{"compound": "monoclinic TaNb7C4N4", "space_group": "C2", "system": "under biaxial strain of +1.6% in the (001) plane", "method": "r2SCAN", "density of states N(E) averaged over approximately EF ± 0.4 eV [states/eV per atom]": 0.527, "strain energy [meV atom⁻¹]": 9.071, "average in-plane stress (tensile positive) [GPa]": 8.032}
{"compound": "HfFe6Ge6-type LuMn6Sn6", "method": "r2SCAN", "density of states N(E) averaged over approximately EF ± 0.4 eV [states/eV per atom]": 0.676, "spin polarization near EF [%]": -34.85, "largest local magnetic moment (spin contribution) [μ_B]": 3.204, "expt.": "ordered moment = 2.15 μB (for Mn, 2 K, neutron diffraction)"}
{"compound": "orthorhombic Cr3GeO8", "space_group": "Pmmm", "method": "PBE", "density of states N(E) averaged over approximately EF ± 0.4 eV [states/eV per atom]": 0.307, "spin polarization near EF [%]": 99.68, "largest local magnetic moment (spin contribution) [μ_B]": 1.782}
{"compound": "monoclinic Ru3AuAlB7", "space_group": "Pm", "system": "under biaxial strain of -2% in the (001) plane", "method": "PBEsol", "density of states N(E) averaged over approximately EF ± 0.4 eV [states/eV per atom]": 0.249, "average in-plane stress (tensile positive) [GPa]": -6.510}
{"compound": "tetragonal Fe3Co2Ni7", "space_group": "P-4m2", "method": "r2SCAN", "density of states N(E) averaged over approximately EF ± 0.4 eV [states/eV per atom]": 0.518, "spin polarization near EF [%]": -47.54, "largest local magnetic moment (spin contribution) [μ_B]": 3.072}
{"compound": "monoclinic Ti2TaNbSi8", "space_group": "Cm", "system": "+1% uniaxial strain parallel to [001]", "method": "optB88-vdW", "density of states N(E) averaged over approximately EF ± 0.4 eV [states/eV per atom]": 0.401}
{"compound": "VO2(B)", "space_group": "C2/m", "method": "LDA+U", "density of states N(E) averaged over approximately EF ± 0.4 eV [states/eV per atom]": 0.190, "spin polarization near EF [%]": 99.63, "largest local magnetic moment (spin contribution) [μ_B]": 1.077}
{"compound": "trigonal Cu2SbBr", "space_group": "P3m1", "system": "keeping the Cu2AsBr lattice", "method": "optB88-vdW", "density of states N(E) averaged over approximately EF ± 0.4 eV [states/eV per atom]": 0.348}